Comparing methods with experiment: lattice constant c

Ce2Ni2In (P4/mbm). In the lab it is 3.751 Å (U3Si2 type) and 3.722 Å (polycrystal, X-ray powder diffraction). Calculations give 3.655 Å with PBE.

Zr2InN (P63/mmc). Experiment gives 14.83 Å (MAX phase). Calculations give 14.9 Å with r2SCAN and 14.77 Å with PBEsol.

PrCrO4 (I41/amd). In the lab it is 6.427 Å (powder X-ray diffraction) and 6.428 Å (diffraction). Calculations give 6.309 Å with PBEsol.

TmCo2Ge2 (I4/mmm). Experiment gives 10.01 Å (powder X-ray diffraction). Calculations give 10.08 Å with PBEsol.

Ce15B8N25 (R-3c). Measurements give 21.155 Å (diffraction). Calculations give 20.97 Å with HSE06, 20.72 Å with PBE+D3, 20.91 Å with r2SCAN, 20.79 Å with PBE0, 20.84 Å with r²SCAN+D3, 20.75 Å with HSE06+D3, 20.52 Å with LDA and 21.03 Å with B3LYP.

Cr2As (P4/nmm). In the lab it is 6.344 Å (diffraction), 6.346 Å (Cu2Sb type, X-ray diffraction) and 6.34 Å (Cu2Sb type). Calculations give 6.186 Å with LDA.

InMnO3 (P63cm). In the lab it is 11.482 Å (hexagonal manganite, single crystal, 296 K, single-crystal X-ray diffraction), 11.48 Å (single crystal, 10 K, synchrotron single-crystal X-ray diffraction) and 11.483 Å (hexagonal manganite, 300 K, neutron powder diffraction). Calculations give 11.62 Å with PBE+U.

NdNi2B2C (I4/mmm). Measurements give 10.081 Å (298 K) and 10.097 Å (298 K). Calculations give 10.11 Å with PBEsol.

NdScGe (I4/mmm). Measurements give 15.813 Å (single crystal, single-crystal X-ray diffraction). Calculations give 15.83 Å with PBEsol.

ErFe2Si2 (I4/mmm). In the lab it is 9.899 Å (ThCr2Si2 type) and 9.876 Å (293 K, powder diffraction). Calculations give 9.493 Å with PBEsol.

Nd2O2Se (P-3m1). In the lab it is 6.985 Å (hexagonal La2O3 type). Calculations give 6.921 Å with PBEsol and 6.999 Å with PBE.

β-Ag2HgI4. Measurements give 12.64 Å (powder X-ray diffraction), 12.624 Å (β), 12.55 Å (powder) and 12.606 Å (298 K, powder neutron diffraction). Calculations give 12.91 Å with r2SCAN and 12.63 Å with PBEsol.

Fe3C (P6322). In the lab it is 4.354 Å and 4.35 Å (ε). Calculations give 4.32 Å with r2SCAN and 4.256 Å with PBEsol.

PdAs2O6 (P-31m). Measurements give 4.656 Å (5 K, neutron powder diffraction) and 4.665 Å (290 K, X-ray powder diffraction). Calculations give 4.694 Å with PBE, 4.652 Å with r2SCAN and 4.591 Å with PBEsol.

NaSb3F10 (P63). Measurements give 7.6 Å (X-ray diffraction). Calculations give 8.112 Å with PBE.

Cs3CrF7 (P4/mbm). In the lab it is 6.247 Å (K3SiF7 type). Calculations give 6.266 Å with PBE+U.